| formula | space group | system | functional | remark | result | measured |
|---|---|---|---|---|---|---|
| NdIrSi3 | I4mm | neutral Nd vacancy, 25-atom cell, from the pure elements | SOGGA | doubtful: it includes the strain energy of another functional's geometry | formation energy E<sub>f</sub> 5.02 eV | - |
| Be<sub>3</sub>ZnTe<sub>2</sub>S<sub>2</sub> | Cmm2 | - | DFT (PBEsol) | - | direction-averaged hole mass m<sub>h</sub> (harmonic mean) 0.326 m_e; shear modulus (VRH average) 42.23 GPa; polycrystalline Young's modulus (Hill) 105.7 GPa; maximum phonon frequency at Γ (simulation cell) 566.0 1/cm; mixing enthalpy with respect to P-43m Be<sub>3</sub>ZnTe<sub>4</sub> and P-43m Be<sub>3</sub>ZnS<sub>4</sub> 87.60 meV atom⁻¹; Poisson's ratio (Voigt–Reuss–Hill average) 0.251 | - |
| ReO<sub>3</sub> | P6/mmm | (10-10) surface, film thickness 15.4 Å | r2SCAN meta-GGA | - | electronic density of states near the Fermi level (within about 0.2 eV) 0.220 states/eV per atom | - |
| IrCo<sub>2</sub>Ga | F-43m | (110) surface, film thickness 4.1 Å | DFT (PBEsol) | - | E<sub>vac</sub> − E<sub>F</sub> 4.93 eV | - |
| TiV<sub>3</sub>In<sub>2</sub> | Amm2 | - | PET-OMat-S (machine-learned potential) | - | bulk elastic modulus 115 GPa | - |
| Cs<sub>2</sub>Pt<sub>3</sub>Te<sub>4</sub> | Fmmm | neutral Pt monovacancy (VPt) (site 1 of 2), periodic cell with 36 atoms | r2SCAN meta-GGA | - | average outward displacement of the defect's nearest neighbors 0.065 Å; greatest distance moved by any host atom 0.118 Å | - |
| Pd<sub>8</sub>Au | I4/mmm | neutral Au on the Pd site (AuPd) (next to 2 Au and 10 Pd), periodic cell with 27 atoms | DFT (PBEsol) | - | electronic density of states near the Fermi level (within about 0.4 eV) 1.577 states/eV per atom | - |
| Y<sub>4</sub>Co<sub>3</sub>Ga | Pmm2 | - | HSE06 hybrid DFT | - | magnetic moment 0.30 μB per atom | - |
| Ru<sub>3</sub>CuAl<sub>6</sub> | Amm2 | - | MACE-MPA-0 (machine-learned potential) | - | ΔE<sub>f</sub> -0.57 eV per atom | - |
| GaSi<sub>3</sub>C<sub>3</sub>N | Pm | neutral Ga monovacancy (VGa), 32-atom supercell, elemental reference states | r2SCAN+rVV10 | doubtful: it includes the strain energy of another functional's geometry | formation energy E<sub>f</sub> 5.86 eV | - |
| RuRhPt6 | P4/mmm | neutral Pt-on-Ru antisite, 32-atom cell, from the pure elements | r2SCAN meta-GGA | - | formation energy E<sub>f</sub> -0.15 eV | - |
| BaScAgS<sub>2</sub>Se | Cmcm | - | HISS | - | computed direct band gap 2.444 eV; direction-averaged hole mass m<sub>h</sub> (harmonic mean) 0.570 m_e | - |
| LiSrCrF6 | P312 | neutral F vacancy, 27-atom cell, from the pure elements | r2SCAN meta-GGA | - | formation energy E<sub>f</sub> 5.38 eV | - |
| Ta<sub>5</sub>Mo | C2/m | Sc substitutional on Ta (ScTa) (site 3 of 3), 1 in every 20 substituted | SevenNet-0 (machine-learned potential) | - | ΔE<sub>sub</sub> 0.74 eV | - |
| NaHf<sub>2</sub>N<sub>3</sub> | P-3m1 | Ag substitutional on Na (AgNa), 1 in every 4 substituted | PET-OMAD-S (machine-learned potential) | - | ΔE<sub>sub</sub> 2.26 eV | - |
| Ga<sub>2</sub>Al<sub>5</sub>BAs<sub>8</sub> | Fmm2 | neutral As monovacancy (VAs) (site 2 of 4), 32-atom supercell, elemental reference states | DFT (PBEsol) | - | formation energy E<sub>f</sub> 3.78 eV | - |
| Ti<sub>4</sub>MoIr<sub>5</sub> | P4/mmm | (110) surface, film thickness 8.1 Å | r2SCAN meta-GGA | - | E<sub>vac</sub> − E<sub>F</sub> 4.43 eV | - |
| CsClF<sub>2</sub> | Pnnm | - | DFT (PBEsol) | - | direction-averaged hole mass m<sub>h</sub> (harmonic mean) 4.017 m_e; shear modulus (VRH average) 3.15 GPa; polycrystalline Young's modulus (Hill) 8.67 GPa; Poisson's ratio (Voigt–Reuss–Hill average) 0.377; polycrystalline longitudinal elastic wave velocity v<sub>l</sub> 2.204 km s⁻¹ | - |
| BaIn2Sb | P4mm | Sn substituting for In, 1 in 16 | r2SCAN meta-GGA | - | electronic density of states near the Fermi level (within about 0.4 eV) 0.299 states/eV per atom | - |
| Cd4ZnS5 | Imm2 | (100) surface, 8.1 Å film | DFT (PBEsol) | - | EA 4.23 eV | - |
| ordered SrNiGe<sub>0.5</sub>Si<sub>0.5</sub> | P4mm | - | LAK | - | electronic density of states near the Fermi level (within about 0.4 eV) 0.688 states/eV per atom | - |
| RuNi2Cu2Al5 | - | (110) film, about 8 Å thick (on the ordered crystal's own axes) | r2SCAN meta-GGA | - | E<sub>vac</sub> − E<sub>F</sub> 4.80 eV | - |
| MgLa<sub>2</sub>GeO<sub>6</sub> | R-3 | Sb substitutional on Ge (SbGe), 1 in every 7 substituted | DFT (PBEsol) | - | net spin magnetic moment per cell 1 μB; largest on-site spin moment 0.203 μB | - |
| Sc2Se2Te | Cm | - | r2SCAN+rVV10 | - | lattice parameter a 6.797 Å; b-axis length 3.925 Å; c 9.926 Å; density 4.836 g cm⁻³; average distance from each atom to its closest neighbor 2.736 Å; mean Se–neighbor distance (3 nearest neighbors) 2.729 Å | - |
| RuCd<sub>2</sub>C<sub>6</sub>N<sub>6</sub> | P-31m | As substitutional on N (AsN), 1 in every 18 substituted | DFT (PBEsol) | doubtful: the cell isn't fully relaxed | computed largest gap near E<sub>F</sub> 2.152 eV; computed gap between the highest occupied and lowest unoccupied levels 2.152 eV | - |
| α-Cs<sub>2</sub>CdI<sub>4</sub> | - | Ca substitutional on Cd (CaCd), 1 in every 4 substituted | r2SCAN+D3(BJ)-ATM | - | ΔE<sub>sub</sub> -2.67 eV | - |
| TiS<sub>3</sub> | P2<sub>1</sub>/m | - | r2SCAN meta-GGA | - | computed largest gap near E<sub>F</sub> 0.496 eV; computed gap between the highest occupied and lowest unoccupied levels 0.496 eV | band gap 1.3 eV |
| Al4Te3SSe2 | Cm | - | r2SCAN meta-GGA | - | mean S–neighbor distance (3 nearest neighbors) 2.323 Å; mean Te–neighbor distance (3 nearest neighbors) 2.656 Å | - |
| La2BiO2 | I4/mmm | Se substituting for O, 1 in 10 | DFT (PBEsol) | - | electronic density of states near the Fermi level (within about 0.4 eV) 0.202 states/eV per atom | - |
| NbIr3 | R-3m | - | DFT (PBEsol) | - | volume 14.6 Å^3/atom | NbIr3 (Pm-3m): volume 14.72 Å³/atom (diffraction) |
| Mg<sub>4</sub>VO<sub>5</sub> | I4/m | (001) surface, film thickness 8.5 Å | HSE06 hybrid DFT | not the ground state | specific surface energy 1.01 J/m² | - |
| PdCu<sub>5</sub>Zn<sub>6</sub> | Cmmm | - | HISS | - | computed E<sub>gap</sub> 0.00 eV | - |